Simulation summary

formula & symmetry & case & measured & functional & result \\
\hline
LiNaGeF$_{6}$ & P312 & - & - & DFT (PBEsol) & computed VBM–CBM gap 6.21 eV \\
CdI2-type platinum dioxide & - & - & - & PET-MAD-S 1.6+D3(BJ) (machine-learned potential) & lowest q = 0 optical phonon frequency ν$_{opt}$ (minus sign if imaginary) 496.6 cm-1 \\
gamma-titanium aluminide & - & - & TiAl (L1_0, P4/mmm): Young's modulus 173 GPa (298 K); TiAl (γ, P4/mmm): shear modulus 70.1 GPa, Poisson's ratio 0.238 & r2SCAN meta-GGA & average DOS within approximately ±0.2 eV of the Fermi level 0.791 states/eV per atom; mean magnitude of the group velocity on the Fermi surface 4.109 10⁵ m/s; Hill shear modulus 76.98 GPa; Young's modulus (Voigt–Reuss–Hill average) 190.7 GPa; Poisson's ratio ν$_{H}$ in the Hill approximation 0.239; speed of sound (longitudinal, polycrystalline) 7.612 km/s \\
SnPbSeTe & Amm2 & - & - & DFT-LDA & V/N 28.0 Å³ per atom \\
PtAl7 & Fmmm & - & - & r2SCAN meta-GGA & electron-phonon mass enhancement parameter λ 0.485; average distance an electron travels between collisions at room temperature 10.67 nm \\
AuC2N3 & Cmcm & -2.4% biaxial strain in the (001) plane & - & HSE06+D3 & largest Au–ligand distance in the first coordination shell 1.956 Å; strain perpendicular to the (001) plane 0.442 % \\
GaCdPdBa & R3m & uniaxial strain ∥ [0001]: +1% & - & HSE06 hybrid DFT & V/N 27.1 Å³ per atom \\
Pd$_{2}$Ge & I4/mmm & - & - & MS0 & V/N 16.1 Å³ per atom \\
CuRuP & F$\bar{4}$3m & - & - & DFT-LDA & V/N 13.0 Å³ per atom \\
B2 CoGa & Pm-3m & +2.25% shear strain between [001] and [110] & - & AM05 & lowest q = 0 optical phonon frequency ν$_{opt}$ (minus sign if imaginary) 235.2 cm-1 \\
berndtite (tin disulfide) & P$\bar{3}$m1 & uniaxial strain ∥ [11$\bar{2}$0]: +0.8% & - & rev-vdW-DF2 & V/N 23.1 Å³ per atom \\
Mg$_{5}$CaSe$_{6}$ & C2/m & - & - & r2SCAN meta-GGA & computed minimum direct band gap 3.216 eV \\
AlCoCaSr & Cm & - & - & WC & average DOS within approximately ±0.4 eV of the Fermi level 0.871 states/eV per atom \\
Ti4TaRh3 & P4/mmm & - & - & DFT (PBEsol) & lowest q = 0 optical phonon frequency ν$_{opt}$ (minus sign if imaginary) 67.85 cm-1 \\
ordered TlGaSe$_{1.5}$Te$_{0.5}$ & R3m & under biaxial strain of +0.8% in the (0001) plane & - & rVV10 & lowest q = 0 optical phonon frequency ν$_{opt}$ (minus sign if imaginary) 17.34 cm-1 \\
YAgS2 & C2 & - & - & DFT (PBEsol) & V/N 21.2 Å³ per atom \\
Zn$_{2}$AuGe & P6$_{3}$/mmc & - & - & OFR2 & formation enthalpy 0.14 eV/atom \\
Sr$_{2}$KO$_{6}$I & R$\bar{3}$ & - & - & r2SCAN meta-GGA & computed VBM–CBM gap 3.60 eV \\
beta-silicon nitride & - & uniaxial strain ∥ [0001]: +1% & unstrained Si3N4 (P63/m): volume 10.40 Å³/atom (295 K, diffraction) & PET-OMat-S (machine-learned potential) & V/N 10.7 Å³ per atom \\
Cs$_{3}$FrAt$_{4}$ & Im$\bar{3}$m & - & - & HSE06 hybrid DFT & speed of sound (longitudinal, polycrystalline) 1.741 km/s; isotropic aggregate V$_{S}$ 0.995 km/s; elastic-constant Debye temperature T$_{D}$ 87.15 K \\
Cs$_3$TaS$_4$ & I$\bar{4}$3m, No. 217 & - & Cs3TaS4 (Pnma): volume 35.46 Å³/atom (153 K, diffraction) & DFT-LDA & V/N 33.7 Å³ per atom \\
SnIn$_{2}$AgAu$_{2}$ & P$\bar{4}$m2 & - & - & PET-OMAD-S (machine-learned potential) & lowest q = 0 optical phonon frequency ν$_{opt}$ (minus sign if imaginary) 34.63 cm-1 \\
ZnMg$_{2}$BeSeTe$_{3}$ & Amm2 & - & - & HSE06 hybrid DFT & m$_{e}$* 0.19 m0 \\
AgCoS2 & R-3m & - & - & r2SCAN meta-GGA & computed VBM–CBM gap 0.63 eV \\